DFT results

Si1 Th2 (I4/mcm) by r2SCAN → V/N 27.3 Å³/atom
Cd3 F8 Na2 (R-3m) by r2SCAN → V/N 15.8 Å³/atom
Ca1 O3 Ra2 (P-3m1) by r2SCAN → V/N 20.0 Å³/atom
altaite (lead monotelluride) by r2SCAN+rVV10 → V/N 34.2 Å³/atom; vs measured: volume = 33.73 Å³/atom (diffraction)
Li1 N4 Re1 Sr2 (P2_1/m) by r2SCAN+rVV10 → V/N 14.7 Å³/atom
Fe5 Ni1 (P-3m1) by r2SCAN → V/N 11.6 Å³/atom
Ge3 Hf5 (P6_3/mcm) by r2SCAN → V/N 19.0 Å³/atom
zirconium monotelluride (P-6m2) by r2SCAN → V/N 24.3 Å³/atom; vs measured: volume = 23.68 Å³/atom (diffraction)
Sn1 Ti3 (Pm-3m) by r2SCAN → V/N 18.4 Å³/atom
Al1 As1 S1 Zn1 (R3m) by r2SCAN → V/N 21.3 Å³/atom
In1 Sc1 Zr2 (I4/mmm) by r2SCAN → V/N 22.5 Å³/atom
Cr4Al (I4/m), no spin by r2SCAN → V/N 11.8 Å³/atom